Calculated properties

| Formula | Symmetry | Case | experiment | Method | Remark | Result |
|---|---|---|---|---|---|---|
| B4 MgO | - | neutral O_{i} defect, 48-atom supercell | undoped MgO (Fm-3m): band gap 7.8 eV | DFT (PBEsol) | - | calculated largest Eg near the Fermi energy 3.236 eV; calculated E_gap (HOMO-LUMO) 3.236 eV |
| C2SiTa | P3m1, trigonal | neutral V_{Si} defect (site 1 of 3), vs. pure elements, 36 atoms/cell | - | rVV10 | doubtful: it includes the strain energy of another functional's geometry | defect formation enthalpy ΔHf 3.02 eV |
| ordered BiSbSe1.5Te1.5 | C2/m, monoclinic | two-dimensional structure, 1 monolayer | - | r2SCAN+D4 | - | cleaving energy 0.25 J m⁻² |
| ordered Ge0.25Si0.75O2 | Cmmm, orthorhombic | neutral O_{i} defect, vs. pure elements, 24 atoms/cell | - | DFT (PBE) | - | defect formation enthalpy ΔHf 4.47 eV |
| VMoN2 (vanadium molybdenum nitride) | P-6m2, hexagonal | - | - | DFT (PBEsol) | - | formation enthalpy -0.87 eV/atom |
| ordered LiBr0.75Cl0.25 | Pm-3m, cubic | - | - | PET-MAD-S 1.6 (machine-learned potential) | - | bulk modulus B0 29 GPa |
| (11-20) ordered InP0.5Sb0.5 surface | P3m1, trigonal | slab thickness = 6.5 Å | - | DFT-LDA | - | mean NN distance 2.580 Å; film thickness measured between the outermost atomic centers 5.126 Å; minimum distance between any two atoms 2.486 Å |
| TiSi | Cmmm | (100) surface, 3.7 Å film | - | DFT (PBE) | - | surface formation energy 1.60 J m⁻² |
| (10-10) Pb3SeTe2 surface | P-3m1, trigonal | slab thickness = 15.5 Å | - | DFT-LDA | - | electron affinity (EA) 4.28 eV |
| C | Fmmm, orthorhombic | neutral C_{i} defect, vs. pure elements, 24 atoms/cell | - | rev-vdW-DF2 | - | defect formation enthalpy ΔHf 7.17 eV |
| CoNi4Si10 (cobalt nickel silicide) | C2/m, monoclinic | (100) facet, slab thickness = 11.0 Å | - | vdW-DF2 | - | surface formation energy 1.01 J m⁻² |
| (100) ordered CdS0.5Se0.5 surface | Pmn2_1, orthorhombic | slab thickness = 4.2 Å | - | HSE06@PBE | - | valence band maximum below the vacuum level 6.47 eV |